Simulation summary

1. Al₇As₂N₂P₃ (No. 8): PBEsol shortest distance from Al to its first shell of neighbours 1.908 Å, longest distance from Al to its first shell of neighbours 2.412 Å
2. L12 AlNi₃, under 4 GPa pressure: PBEsol lattice constant a 3.497 Å, density 7.886 g/cm³, mean distance to the nearest neighbour 2.473 Å, shortest distance from Ni to its first shell of neighbours 2.473 Å, longest distance from Ni to its first shell of neighbours 2.473 Å, change in volume -1.877 %; vs experiment: AlNi3 (L1_2 (γ'), Pm-3m) at ambient pressure: a = 3.57 Å (298 K, stoichiometric); AlNi3 (Pm-3m) at ambient pressure: density = 7.5 g/cm³
3. ordered In₀.₅Ga₀.₅S, two-dimensional (2D) nanosheet: PBE mean in-plane Young's modulus of the sheet 62.13 N/m
4. BBe₂F₂O₃Rb (No. 155), uniaxial strain ε = -1% along [0001]: PBEsol volume 12.5 Å³/atom; vs experiment: unstrained BBe2F2O3Rb (R32): volume = 12.53 Å³/atom (293 K, diffraction)
5. BiLuO₆Sc₂ (No. 123): LDA (remark: without LO-TO splitting) top optical phonon 823 cm-1
6. AlFeLa₂O₆ (No. 123): r2SCAN largest spin moment on one atom 4.129 μB
7. t-BaF₄Sn: HSE06@PBE calculated smallest direct gap 4.431 eV
8. MgO₃Si (No. 12), uniaxial strain ε = +1.5% along [010]: PBE mean electron mass 0.42 m_e
9. GeHf₅N₈ (No. 82), +2% equibiaxial strain in (001), other strain components zero: PBE mean distance to the nearest neighbour 1.985 Å, shortest distance from N to its first shell of neighbours 1.916 Å, longest distance from N to its first shell of neighbours 2.272 Å
10. MoSTe₃W (No. 26), under biaxial strain of +2% in the (001) plane: vdW-DF-cx calculated smallest direct gap 0.787 eV
11. Fe₂MnNi₉ (No. 123): RPBE density of states within about 0.4 eV of the Fermi level 0.753 states/eV per atom, spin polarisation near the Fermi level -38.06 %, largest spin moment on one atom 3.174 μB
12. Au₂Th (No. 191): r2SCAN+rVV10 energy of formation -0.77 eV/atom